DFT results

formula & space group & method & result & expt. \\
\hline
MgCdSe2 & Cm, No. 8 & r²SCAN+rVV10 & hole mass (at 16° from the normal to the bc plane) 1.1 m_e; hole mass (along b) 1.1 m_e; hole mass (at 16° from c) 2.0 m_e & - \\
Ir4Ga3Al & P4/mmm, No. 123 & r2SCAN & colour CIELAB (L*) 73; colour CIELAB (a*) 2; colour CIELAB (b*) 3; colour CIELAB (C*) 4 & - \\
C6H15CdN9O3 & Cc, No. 9 & r²SCAN+rVV10 & volume 8.8 Å³/atom & volume 9.57 Å³/atom (296 K, diffraction) \\
CaScNi10 & Pmmm, No. 47 & r2SCAN & volume 12.9 Å³/atom & - \\
TiVWMn & F-43m & r2SCAN & nearest neighbours (Ti–Mn) 2.63 Å; nearest neighbours (Ti–V) 2.63 Å; nearest neighbours (V–W) 2.63 Å & - \\
Zn5Al2S8 & I-4m2 & r2SCAN & volume 20.1 Å³/atom & - \\
YRuSn3 & I4mm, No. 107 & r2SCAN & mean Bader basin volume (Y) 19.0 Å³; mean Bader basin volume (Ru) 23.6 Å³; mean Bader basin volume (Sn) 26.3 Å³ & - \\
Mg2PdAu & P4/mmm, No. 123 & r2SCAN & unscreened plasma energy of free electrons 7.71 eV; least unscreened plasma energy over polarisations 7.60 eV; lowest plasmon 13.92 eV; plasmonic quality −ε1/ε2 at 633 nm 2.1; sunlight absorbed by an opaque piece 19 %; daylight through a 10 nm film 38 % & - \\